{"compound": "orthorhombic NiGe", "space_group": "No. 62", "method": "DFT-PBE", "cell volume per atom [Å³ per atom]": 13.7, "experimental value": "volume = 13.40 Å³/atom (diffraction)"}
{"compound": "ordered Zr0.25Ti0.75O2", "space_group": "No. 47", "method": "SevenNet-0 (machine-learned potential)", "cell volume per atom [Å³ per atom]": 11.4}
{"compound": "HgZnSe2", "space_group": "P3m1", "system": "+0.5% biaxial strain in the (0001) plane", "method": "DFT-r2SCAN", "a [Å]": 4.190, "c [Å]": 27.60, "mass density [g/cm^3]": 6.711, "average nearest-neighbour interatomic distance [Å]": 2.525, "d_min(Zn–first shell) [Å]": 2.436, "longest Zn bond length in the first coordination shell [Å]": 2.530}
{"compound": "Ga6AlP3As4", "space_group": "R3m", "system": "+3% uniaxial strain along [11-20]", "method": "AM05", "hole conductivity effective mass (directional harmonic mean) [m_0]": 0.162}
{"compound": "GeSe", "system": "sheet, +1.5% biaxial strain in its plane", "method": "HSE06@PBE", "calculated min. direct gap [eV]": 1.680}
{"compound": "tetragonal BaFe2As2", "space_group": "I4/mmm", "system": "+2.4% biaxial strain in the (001) plane", "method": "WC", "mean density of states in a window of roughly ±0.2 eV centred on EF [states/eV per atom]": 0.560}
{"compound": "PbHgO2", "space_group": "No. 51", "system": "fixed PbCdO2 cell", "method": "DFT (LDA)", "mean density of states in a window of roughly ±0.2 eV centred on EF [states/eV per atom]": 0.214}
{"compound": "Li2TeO3", "space_group": "No. 9", "system": "biaxially strained by -1% in the (100) plane", "method": "PET-OMat-S (machine-learned potential)", "cell volume per atom [Å³ per atom]": 12.8, "experimental value": "unstrained Li2TeO3 (C2/m): volume = 27.53 Å³/atom (diffraction)"}
{"compound": "Pt3Ni3GeSi2", "space_group": "No. 119", "system": "biaxially strained by +0.75% in the (001) plane", "method": "DFT-PBEsol", "a [Å]": 3.805, "c [Å]": 17.75, "mass density [g/cm^3]": 11.51, "average nearest-neighbour interatomic distance [Å]": 2.380, "d_min(Si–first shell) [Å]": 2.353, "longest Si bond length in the first coordination shell [Å]": 2.390}
{"compound": "ordered In1.5Ga0.5O3", "space_group": "No. 146", "system": "biaxially strained by +2% in the (0001) plane", "method": "DFT-PBEsol", "calculated min. direct gap [eV]": 1.272}
{"compound": "Ti2VCN2", "space_group": "No. 156", "method": "PET-OMAD-S (machine-learned potential)", "cell volume per atom [Å³ per atom]": 9.1}
{"compound": "cubic CaSnO3", "method": "DFT-PBE", "remark": "doubtful", "hole conductivity effective mass (directional harmonic mean) [m_0]": 1.031}
{"compound": "WPI", "system": "free-standing 2D crystal, isotropic in-plane strain of +1.5%", "method": "DFT-r2SCAN", "remark": "doubtful", "mean density of states in a window of roughly ±0.2 eV centred on EF [states/eV per atom]": 0.422}
{"compound": "FeCoNi6", "space_group": "No. 166", "method": "DFT-PBEsol", "formation energy from the elements [eV/atom]": 0.08}
{"compound": "ordered Ta0.4Nb0.6As", "space_group": "No. 12", "system": "external pressure of 6 GPa", "method": "DFT-r2SCAN", "longest Ta bond length in the first coordination shell [Å]": 2.965, "(V − V0)/V0 [%]": -4.515}
{"compound": "BN", "space_group": "No. 42", "system": "biaxially strained by -2.4% in the (010) plane", "method": "DFT (LDA)", "remark": "without LO-TO splitting", "maximum zone-center phonon frequency (no LO-TO splitting) [cm⁻¹]": 1559, "experimental value": "unstrained BN (hexagonal, AA' stacking, P63/mmc): highest zone-centre phonon = 1367 cm⁻¹ (infrared spectroscopy)"}